First-principles data

1. tetragonal Rh4Co5 (I4/mmm, No. 139): PET-OMat-S (machine-learned potential) volume 12.4 Å³/atom
2. rhombohedral Hg5Be2Te7 (R-3m, No. 166): PET-OMat-S (machine-learned potential) volume 26.5 Å³/atom
3. In5P2BiSb2 (R3m): DFT (PBEsol) volume 31.3 Å³/atom
4. Hf2TiCrN4 (Cmmm): MACE-MPA-0 (machine-learned potential) volume 10.6 Å³/atom
5. tetragonal ZrNi2Al5 (I4/mmm, No. 139): SOGGA volume 14.3 Å³/atom
6. monoclinic Ca4H6BrCl (C2/m, No. 12), -3% uniaxial deformation along [010]: SevenNet-0 (machine-learned potential) volume 14.6 Å³/atom
7. rhombohedral Ga7P6Sb (R3m, No. 160): GFN1-xTB (tight binding) volume 23.3 Å³/atom
8. orthorhombic SrCo2GeP (Fmm2, No. 42), ordered, space group I4mm: DFT (PBEsol) volume 16.6 Å³/atom
9. TiCoGe (P-62m), at 5 GPa: DFT (PBEsol) volume 12.9 Å³/atom
10. rhombohedral Ti3Mo2C2N3 (R3m, No. 160), under 5 GPa pressure: r2SCAN meta-GGA volume 9.7 Å³/atom
11. orthorhombic NiZn2Cu5 (Pmmm, No. 47): PET-OMat-S (machine-learned potential) volume 12.2 Å³/atom
12. BaCaMg4As4 (Cmmm): r2SCAN meta-GGA volume 24.6 Å³/atom
13. trigonal Hf2Zr2S7Se (P3m1, No. 156), +2% uniaxial deformation along [0001]: MACE-MPA-0+D3(BJ) (machine-learned potential) volume 22.6 Å³/atom
14. monoclinic BaBiO3 (C2/m, No. 12), +1.5% uniaxial deformation along [001]: DFT (PBEsol) volume 16.4 Å³/atom; vs measured: unstrained BaBiO3 (C2/m): volume = 16.42 Å³/atom (diffraction)
15. trigonal Nb4Ta3Mo2 (P-3m1, No. 164), under 6 GPa pressure: HSE06 hybrid DFT volume 16.8 Å³/atom
16. hexagonal GeSe (P6_3/mmc, No. 194), under 0.5 GPa pressure: rMS-RPBEl volume 22.6 Å³/atom; vs measured: GeSe (Pnma) at ambient pressure: volume = 22.57 Å³/atom (diffraction)